## W2MoGeSi5 (#107)
PET-MAD-S 1.6 (machine-learned potential) results
V/N: 13.6 Å3/atom

## MnCo7 (#123), +4.5% uniaxial deformation along [100]
MEAM (force field) results
V/N: 11.3 Å3/atom

## TiTaTe4 (P-3m1), -3% uniaxial strain along [11-20]
PBE+D3(BJ) results
V/N: 24.8 Å3/atom

## c-boron nitride, +3% uniaxial deformation along [111]
CHGNet 0.3.0 (machine-learned potential) results
V/N: 6.0 Å3/atom
measured: unstrained BN (F-43m): volume 5.91 Å³/atom (diffraction)